DFT results

Formula & Space group & System & Method & Remark & Theoretical band gap [eV] & expt. \\
\hline
Pb₂SSe₅Sn₄ & Cm & -0.5% [001] uniaxial strain & HSE06@PBE & doubtful: the step to a band edge, which was taken from another method's bands, may not hold here & 0.27 & - \\
BiNbO₆Pb₂ & Amm2 & at the lattice parameters of Ba₂BiNbO₆ & HSE06@PBE & - & 2.39 & - \\
GaAlSe3 & Pmn21 & - & PBE & - & 0.39 & - \\
Ga3AlP2Bi2 & Amm2 & - & revPBE & - & 0.00 & - \\
B₆Ba & Pm3̄m & (111) biaxial strain, ε∥ = +3%, ε⊥ = 0 & PBEsol & - & 0.00 & - \\
BaO₂SeZr & P4/mmm & - & GW (G0W0@LDA) & - & 2.67 & - \\
CdTe₂Zn & R3m & at the lattice parameters of MnZnTe₂ & r²SCAN & - & 1.68 & - \\
dyscrasite (Ag₃Sb) & Pmm2 & (100) biaxial strain, ε∥ = +2%, ε⊥ = 0 & PBE & - & 0.00 & unstrained Ag3Sb (phase not stated): band gap = 0 eV (metallic, no gap) \\
Li3Bi & P63/mmc & -2.4% uniaxial strain along [0001], other dimensions held & GW (G0W0@PBE) & - & 0.86 & unstrained Li3Bi (Fm-3m): band gap = 0.7 eV (thermal gap) \\
Ag₂AuPtZn₄ & Pmmm & at the lattice parameters of PtAuCu₂Zn₄ & RPBE & - & 0.00 & - \\
L10 FeNi & P4/mmm & - & BLYP & - & 0.00 & - \\
KNaZn2F6 & Fm-3m & at 9 GPa & HSE03 & - & 5.69 & - \\
MgO₂Zn & P3m1 & (0001) biaxial strain, ε∥ = +2.4%, ε⊥ = 0 & HSE06@PBE & - & 3.31 & Mg0.5Zn0.5O (alloy): band gap = 4.5 eV (film, metastable solid solution) \\
CoIr₂Si₆ & P3̄m1 & -2% [11̄00] uniaxial strain & vdW-DF & - & 0.00 & - \\
AlInSb₂ & P4̄m2 & external pressure of 8 GPa & GW (G0W0@LDA) & - & 1.12 & - \\
Al3As2Sb & P3m1 & -0.5% biaxial strain in the (0001) plane & WC & - & 0.37 & - \\
alpha-Ti & P63/mmc & -1.6% biaxial strain in the (10-10) plane & PBEsol & - & 0.00 & unstrained Ti (P63/mmc): band gap = 0 eV (a metal, no gap) \\
AsCaIMg & Pmm2 & biaxially strained by +2% in the (001) plane & GW (G0W0@PBE) & - & 2.04 & - \\
tetragonal perovskite O₃PbTi & - & biaxially strained by -1.2% in the (110) plane & HSE06 & - & 3.16 & - \\
As₂CaMg₂ & P3̄m1 & - & GW (G0W0@PBE) & - & 2.04 & - \\
IrAl5Cu & P-6m2 & - & PBE & - & 0.00 & - \\
AuCs₂I₆Sb & P4/mmm & - & PBE+D3(BJ) & - & 0.00 & - \\
Cu₃Ni₃Sn₂ & Pmm2 & -1% [001] uniaxial strain & PBEsol & - & 0.00 & - \\
H₄MgSr & P4/mmm & - & PBEsol & - & 0.00 & - \\
K₂LiS₄V & Fddd & - & HSE06 & - & 2.59 & - \\
Cd2SeS & Pmn21 & +1.5% biaxial strain in the (001) plane, other dimensions held & HSE06@PBE & - & 1.39 & - \\
GaGe₂S₅Sb & - & isolated sheet & PBEsol & - & 0.56 & - \\
Ca2Cu6P5 & I4/mmm & -1% biaxial strain in the (001) plane & PBE & - & 0.00 & unstrained Ca2Cu6P5 (I4/mmm): band gap = 0 eV (a metal, no gap) \\
Pb₄SSe₃ & I4/mmm & - & HSE06 & - & 0.63 & - \\
CSi2O6 & C2 & - & HSE06 & - & 8.08 & - \\
cubic AlLaO₃ & Pm3̄m & +3% [110] uniaxial strain & HSE06 & - & 4.47 & unstrained AlLaO3 (R-3c): band gap = 5.6 eV (single crystal, optical measurement) \\
AlInS₃ & R3̄c & - & HSE06@PBE & - & 2.29 & - \\